| Crystal | Symmetry | System | Theory | Remark | Result | expt. |
|---|---|---|---|---|---|---|
| Pt2GeSi | Pmc2_1 | -2% biaxial strain in the (001) plane | DFT-PBEsol | - | atomic volume 15.3 Å^3/atom | - |
| La2CoCuSb4 | P-4m2 | +1.5% biaxial strain in the (001) plane, other dimensions held | DFT-PBEsol | doubtful | largest local spin magnetic moment μ_spin 0.593 Bohr magnetons | - |
| Al9Sr5 | R-3m | +1% biaxial strain in the (0001) plane | DFT-PBE | - | atomic volume 25.7 Å^3/atom | unstrained Al9Sr5 (R-3m): volume 25.47 Å³/atom (diffraction) |
| SnSSe | - | two-dimensional (2D) nanosheet | r2SCAN+rVV10 | - | VBM depth below vacuum 6.49 eV | - |
| MoZrTi2C4 | C2/m | +1.5% biaxial strain in the (001) plane | DFT-PBE | - | density of states within about 0.2 eV of the Fermi energy 0.351 states/eV per atom | - |
| PSeS | C2/m | - | PBE+D3(BJ) | - | ΔE_f -0.02 eV per atom | - |
| Ga3PBi2 | Imm2 | - | SevenNet-l3i5 (machine-learned potential) | without LO-TO splitting | highest Γ-point phonon frequency 308 cm^-1 | - |
| Al2B3N4As | Cm | - | DFT-PBEsol | - | atomic volume 9.0 Å^3/atom | - |
| FeNbSe4 | Cm | +1% biaxial strain in the (100) plane, other dimensions held | DFT-r2SCAN | doubtful: it includes the strain energy of another functional's geometry | energy relative to the unstrained structure -6.901 meV atom⁻¹ | - |
| Ga3B3N5As | Cm | +2.4% uniaxial strain along [100], other dimensions held | SevenNet-l3i5+D3(BJ) (machine-learned potential) | - | energy relative to the unstrained structure 2.709 meV atom⁻¹; uniaxial stress (tension positive) 3.219 GPa | - |
| NbMo3S8 | P-6m2 | - | r2SCAN+D3(BJ)-ATM | - | calculated VBM–CBM gap 0.00 eV | - |
| SnTiBa2O6 | P4/mmm | -1.5% biaxial strain in the (001) plane | DFT-PBEsol | doubtful | direction-averaged hole mass m_h (harmonic mean) 1.276 m₀ | - |
| SnZrCl8 | P2 | - | GLLB-SC | - | calculated E_g (direct) 4.559 eV | - |
| GeTeO4 | Cmmm | at 10 GPa | PBE+SOC | - | effective mass of electrons 0.79 m₀ | - |
| ZrHfN2 | P4/mmm | - | SevenNet-0 (machine-learned potential) | without LO-TO splitting | highest Γ-point phonon frequency 370 cm^-1 | - |
| AlNi | C2/m | +1% biaxial strain in the (010) plane | SCAN | - | density of states within about 0.2 eV of the Fermi energy 0.498 states/eV per atom | - |
| Hg2MgSe3 | Immm | - | PET-OMAD-S (machine-learned potential) | - | isotropic shear modulus μ (Hill approximation) 20.34 GPa; Hill-averaged Young's modulus 55.19 GPa | - |
| Te2P2O9 | Cc | +0.5% uniaxial strain along [100] | DFT-PBEsol | - | calculated VBM–CBM gap 3.65 eV | unstrained Te2P2O9 (Cc): band gap 4.3 eV |
| Al2RuWTi | I4mm | +2% uniaxial strain along [100], other dimensions held | DFT-r2SCAN | - | calculated VBM–CBM gap 0.00 eV | - |
| MoW3Se4Te4 | Pmm2 | -3% uniaxial strain along [001], other dimensions held | PET-OMat-S+D3(BJ) (machine-learned potential) | - | energy relative to the unstrained structure 9.279 meV atom⁻¹; uniaxial stress (tension positive) -4.634 GPa | - |
| GaInAsBi | R3m | - | DFT-PBE | without LO-TO splitting | highest Γ-point phonon frequency 217 cm^-1 | - |
| HfTiMoN3 | P3m1 | - | PET-OMAD-S (machine-learned potential) | - | isotropic shear modulus μ (Hill approximation) 75.56 GPa; Hill-averaged Young's modulus 206.2 GPa; elastic constant C11 329.6 GPa; elastic constant C12 186.4 GPa; elastic constant C13 234.4 GPa; elastic constant C33 313.8 GPa | - |
| Ti3C2Si | P6_3/mmc | - | DFT-PBE | - | density of states within about 0.4 eV of the Fermi energy 0.306 states/eV per atom | - |
| TiSc3O6 | P-62m | - | SevenNet-l3i5 (machine-learned potential) | - | compression modulus 110 GPa | - |
| Sn2HfPb3O9 | P4/mmm | - | SevenNet-l3i5 (machine-learned potential) | without LO-TO splitting | highest Γ-point phonon frequency 716 cm^-1 | - |
| BiSbS3 | - | sheet | DFT-PBE | - | effective mass of electrons 0.15 m₀ | - |
| Cr2As | P4/nmm | - | DFT-PBEsol | doubtful | net magnetization 0.00 Bohr magnetons per atom | - |
| γ′-Ni3Ti | - | - | PET-OMat-S (machine-learned potential) | - | compression modulus 194 GPa | - |
| In3Sb3Se4Te5 | Cm | - | PBE+D3(BJ) | - | ΔE_f -0.26 eV per atom | - |
| Cd4SSeTe2 | Pm | at 1 GPa | DFT-PBE | doubtful | direction-averaged hole mass m_h (harmonic mean) 0.454 m₀ | - |
| Cd2AsI | P3m1 | +3% shear strain between [0001] and [1-100] | PET-OMAD-S+D3(BJ) (machine-learned potential) | without LO-TO splitting | highest Γ-point phonon frequency 226 cm^-1 | - |
| face-centered cubic Au | - | -0.8% biaxial strain in the (001) plane | revPBE | - | atomic volume 18.1 Å^3/atom | unstrained Au (Fm-3m): volume 16.96 Å³/atom (diffraction) |